[DFT-PBE] BaTi3O6 in P4/mmm: magnetic moment per atom = 0.17 μB per atom
[HSE06@PBE] MgSiO3 in R32, No. 155, -1.2% [1-100] uniaxial strain: computed band gap = 6.86 eV; vs lab value: unstrained MgSiO3 (enstatite, Pbca): band gap 8.8 eV (300 K, normal-incidence specular reflectance)
[DFT-PBEsol] Sn3GeO8 in C2/m, -1.5% biaxial strain in the (001) plane: hole effective mass (harmonic mean over directions) = 1.843 m0, strain energy per atom = 4.717 meV atom⁻¹, avg. in-plane stress (+ = tension) = -4.169 GPa
[Stillinger-Weber (force field)] Cd6S3SeTe2 in P3m1, No. 156: bulk elastic modulus = 51 GPa
[DFT (r2SCAN)] TaPb2LaO6 in Pmm2, No. 25 (remark: doubtful): hole effective mass (harmonic mean over directions) = 0.902 m0
[DFT-PBEsol] Ni4FeNd in P-6m2, No. 187, pressurized to 8 GPa: magnetic moment per atom = 1.04 μB per atom; vs lab value: Ni4FeNd (alloy, P6/mmm) at ambient pressure: saturation moment per atom 1.217 μB (4.2 K, magnetization)
[mBJ] Zn2CdMgS4 in P3m1, No. 156: average electron effective mass = 0.30 m0
[DFT-PBEsol] Al4PAs3 in Cm, No. 8, -0.75% (001) biaxial strain: hole effective mass (harmonic mean over directions) = 0.348 m0, strain energy per atom = 1.087 meV atom⁻¹, avg. in-plane stress (+ = tension) = -1.012 GPa
[SevenNet-l3i5 (machine-learned potential)] NbRbS3 in Amm2, No. 38: volume = 25.3 Å³ per atom
[DFT-PBE] MgFeO3 in R-3, +4.5% biaxial strain in the (0001) plane: density of electronic states g(E) within roughly 0.2 eV on either side of the Fermi level = 0.607 states/eV per atom, spin polarization near the Fermi level = -100 %, largest local spin magnetic moment μ_spin = 1.740 μB, strain energy per atom = 39.99 meV atom⁻¹, avg. in-plane stress (+ = tension) = 14.27 GPa
[GFN1-xTB (tight binding)] ZrSe2 in I4_1/amd, No. 141: total energy with respect to the P21/c structure = 4.49 meV atom⁻¹
[PET-OMat-S (machine-learned potential)] CaSi6N8 in Imm2: lowest optical phonon frequency at Γ (imaginary shown as negative) = -65.39 cm-1
[DFT (LDA)] MgTiO3 in P4mm (remark: doubtful: the cell is unstable against strain in DFT): elastic stiffness c11 = 205.2 GPa, elastic stiffness c12 = 42.97 GPa, elastic stiffness c13 = 67.28 GPa, elastic stiffness c33 = 75.75 GPa, elastic stiffness c44 = -202.5 GPa
[PBE+D3] Ga4TeSeS2 in P3m1, No. 156: hole effective mass (harmonic mean over directions) = 0.261 m0
[GFN1-xTB (tight binding)] Al3PAs2 in I-4m2, No. 119: elastic stiffness c44 = 41.26 GPa, Hill-averaged Poisson ratio = 0.300, empirically estimated Vickers hardness = 4.733 GPa, longitudinal acoustic velocity (polycrystalline average) = 5.714 km s⁻¹, vt (polycrystal) = 3.052 km s⁻¹, Debye temperature derived from elastic moduli = 364.9 K
[DFT (LDA)] AgTe3 in Im-3m, -0.75% uniaxial strain along [111]: computed band gap = 0.00 eV; vs lab value: unstrained AgTe3 (phase not stated): band gap 0 eV (a metal, no gap)
[rev-vdW-DF2] PtSiCSn in R3m, No. 160: volume = 15.4 Å³ per atom
[DFT-PBEsol] Ag2S in Pn-3m: volume = 25.2 Å³ per atom; vs lab value: Ag2S (P21/c): volume 18.95 Å³/atom (diffraction)
[DFT-PBEsol] HfZrN2 in P4/mmm, No. 123: density of electronic states g(E) within roughly 0.2 eV on either side of the Fermi level = 0.300 states/eV per atom, ⟨vF⟩ = 10.43 10⁵ m/s, Voigt–Reuss–Hill shear modulus = 167.2 GPa, Hill Young's modulus EH = 417.8 GPa, elastic stiffness c11 = 496.7 GPa, elastic stiffness c12 = 234.8 GPa
[DFT-PBEsol] NbTa in Cmmm, No. 65: bulk elastic modulus = 196 GPa
[DFT-PBE] cuprite (Cu2O), under +1.5% shear between [001] and [110]: average electron effective mass = 0.92 m0; vs lab value: unstrained Cu2O (Pn-3m): electron mass 0.96 m_e
[GFN1-xTB (tight binding)] Co4GeSi3 in R3, No. 146, +1% [0001] uniaxial strain: lowest optical phonon frequency at Γ (imaginary shown as negative) = 143.5 cm-1
[rev-vdW-DF2] W2SSe3 in P3m1, No. 156, -3.6% (0001) biaxial strain: volume = 18.8 Å³ per atom
[PET-OMAD-S (machine-learned potential)] Ge2Bi2Te5 in Cm: lowest optical phonon frequency at Γ (imaginary shown as negative) = -67.64 cm-1
[r²SCAN+rVV10] SnSbF in P-6m2, No. 187, pressurized to 4 GPa: density of electronic states g(E) within roughly 0.2 eV on either side of the Fermi level = 0.408 states/eV per atom, ⟨vF⟩ = 7.892 10⁵ m/s
[DFT (LDA)] Zn2SSe in P4/mmm, No. 123: crystallographic density Dx = 6.035 g/cc, average nearest-neighbor distance ⟨dNN⟩ = 2.550 Å, unit-cell edge length a = 3.607 Å, length of lattice vector c = 5.114 Å, Zn-site bond length averaged over the 6 nearest neighbours = 2.553 Å
[DFT-PBE] rock salt ScN: bulk elastic modulus = 203 GPa; vs lab value: bulk modulus 221 GPa (powder, synchrotron XRD in a diamond anvil cell to 53.9 GPa)
[DFT-PBE] LiH in Fm-3m, No. 225, -3.6% (111) biaxial strain: strain energy per atom = 7.489 meV atom⁻¹, avg. in-plane stress (+ = tension) = -4.446 GPa
[HSE06@PBE] FeSi-type RuSi in P213, -1.5% uniaxial strain along [111] (remark: doubtful: the step to a band edge, which was taken from another method's bands, may not hold here): computed band gap = 0.29 eV; vs lab value: unstrained RuSi (P213): band gap 0.26 eV (electrical transport)
[MACE-MPA-0 (machine-learned potential)] rock salt GaP: Voigt–Reuss–Hill shear modulus = 55.46 GPa, Hill Young's modulus EH = 138.4 GPa, total energy per atom referenced to the zinc-blende (B3) structure = 355.0 meV atom⁻¹, Hill-averaged Poisson ratio = 0.248, longitudinal acoustic velocity (polycrystalline average) = 5.772 km s⁻¹, vt (polycrystal) = 3.341 km s⁻¹; vs lab value: GaP (F-43m): shear modulus 55.3 GPa (isotropic average of measured elastic constants), Young's modulus 142 GPa, Poisson's ratio 0.305 (298 K), longitudinal speed of sound 6.32 km/s (298 K), transverse speed of sound 3.75 km/s
[DFT-PBEsol] Mo5HfCN5 in P3m1, No. 156, -2.25% (0001) biaxial strain, out-of-plane dimension fixed: density of electronic states g(E) within roughly 0.4 eV on either side of the Fermi level = 0.390 states/eV per atom
[DFT (r2SCAN)] CrMoSi2 in P2_1, No. 4: volume = 13.2 Å³ per atom